PBEsol gives substitutional Sn on the As site in orthorhombic In₃AlP₂As₂ in Cmm2, orthorhombic (site fraction 1/8) an energy of substitution of 1.68 eV.

r2SCAN gives a neutral C interstitial in RhZn2Ga in P63/mmc (32-atom cell, from the pure elements) (remark: doubtful) an E_form of 1.94 eV.

TM predicts that tetragonal Sc₃Pd₁₂In in P4/mmm, tetragonal has an electronic density of states near the Fermi level (within about 0.4 eV) of 0.702 states/eV per atom.

r2SCAN-L gives Al2SnSe in I-42d an average volume per atom of 26.9 Å^3/atom.

HSE06 predicts that substitutional Sb on the Se site in a sheet of Mg₂SeI₂ (site fraction 1/7) has a unit cell dimension a of 4.071 Å, a thickness t measured between outermost atomic centres of 6.536 Å, a ⟨dNN⟩ (dopant site, 6-fold coordination) of 2.928 Å and a ΔA_atom/A_atom of 2.373 %.

HSE06 predicts that tetragonal ZrIr₂ in I4₁/amd, tetragonal has a computed electronic band gap of 0.00 eV. Measurements on ZrIr2 (Fd-3m) find a band gap of 0 eV (a metal, no gap).

r2SCAN+D3(BJ)-ATM predicts that tetragonal Ca₂ZnGa₄Al₃ in P4̄m2, tetragonal has an electronic density of states near the Fermi level (within about 0.4 eV) of 0.210 states/eV per atom.

r2SCAN predicts that a neutral W vacancy (8-fold site) in TaW2Mo4 in I4mm (35-atom cell) has a mean outward relaxation of the nearest neighbours around the defect of -0.022 Å and a greatest distance moved by any host atom of 0.032 Å.

r2SCAN gives a neutral Pd-site vacancy (site 1 of 4) in tetragonal Sc₂HfPd₉ in P4/mmm, tetragonal (24-atom simulation cell) an electronic density of states near the Fermi level (within about 0.4 eV) of 0.418 states/eV per atom.

PET-OMAD-S (machine-learned potential) gives tetragonal Hf₂Sn in I4/mcm, tetragonal a Hill-averaged shear modulus GH of 58.03 GPa, a VRH Young's modulus of 149.2 GPa, a C11 of 178.7 GPa, a C12 of 85.78 GPa, a C13 of 68.84 GPa and a C33 of 241.6 GPa.

PBEsol predicts that the (101) tetragonal Sc₅Pt₄Sn surface in P4/mmm, tetragonal (12.8 Å slab) has a surface energy of 1.70 J/m².

PBEsol predicts that the (112̄0) trigonal Pd₂AuCuSn₄ surface in P3̄m1, trigonal (10.3 Å slab) has a surface energy of 1.01 J/m².

r2SCAN predicts that a neutral Sr vacancy in Sr3RhIn3Sn2 in P31m (27-atom cell) (remark: doubtful: the average over energy may be far from the value at the Fermi level itself, and can even change the other way) has an electronic density of states near the Fermi level (within about 0.4 eV) of 0.542 states/eV per atom.

r2SCAN predicts that substitutional Sc on the Al site in A15 Mo₃Al in Pm3̄n, cubic (site fraction 1/8) has a unit cell dimension a of 4.970 Å, a ⟨dNN⟩ (dopant site, 12-fold coordination) of 2.822 Å and a per-atom volume change ΔV/V0 of 1.265 %.

HISS gives the (110) tetragonal Y₄AgIn surface in P4/mmm, tetragonal (5.0 Å slab) an electronic density of states near the Fermi level (within about 0.2 eV) of 1.034 states/eV per atom.

PBEsol gives substitutional P on the S site (site 2 of 2) in monoclinic Cu₂B₂S₃Se in C2, monoclinic (site fraction 1/12) (remark: doubtful: the moment doesn't fit the electron count, so bands are partly filled on this k-mesh) a net magnetic moment of the simulation cell (spin only) of 0.889 Bohr magnetons and a largest on-site spin moment of 0.125 Bohr magnetons.

r2SCAN gives a neutral Mg-on-Sn antisite in Mg4Ag3Sn in R-3m (32-atom cell) a mean outward relaxation of the nearest neighbours around the defect of -0.056 Å and a greatest distance moved by any host atom of 0.135 Å.

PBEsol predicts that Cl substituting for O (site 1 of 2) in MgMn2SnO6 in R3 (1 in 24) has a net magnetic moment of the simulation cell (spin only) of 33 Bohr magnetons and a largest on-site spin moment of 3.801 Bohr magnetons.

HSE06 gives substitutional Sn on the Si site in tetragonal Ba₂MgSi₂O₇ in P4̄2₁m, tetragonal (site fraction 1/8) a computed largest spacing between adjacent energy levels near the Fermi level of 5.492 eV and a computed occupied-unoccupied gap of 5.492 eV. In experiments on Ba2MgSi2O7 (phase not stated), the band gap is 7.44 eV (approximate, host of Eu-doped phosphor, photoluminescence excitation).

HSE06 gives substitutional Cd on the Mg site in tetragonal Mg₂Sc₂Ag₃Zn in P4̄m2, tetragonal (25% Cd doping) an electronic density of states near the Fermi level (within about 0.4 eV) of 0.477 states/eV per atom.

MACE-MPA-0 (machine-learned potential) predicts that Hf substituting for Ti in TiNbCo6 in Fm-3m (1 in 4) has an energy of substitution of 0.13 eV.

r2SCAN+D3(BJ)-ATM gives the (110) cubic La₂InGa surface in Fm3̄m, cubic (16.2 Å slab) a surface energy of 0.97 J/m².

PET-MAD-S 1.6 (machine-learned potential) predicts that the (110) cubic RuPtZnAl surface in F4̄3m, cubic (12.7 Å slab) has a surface energy of 1.99 J/m².

HISS gives trigonal K₃DyV₂O₈ in P3̄m1, trigonal (remark: not the ground state; doubtful) a computed largest spacing between adjacent energy levels near the Fermi level of 5.816 eV.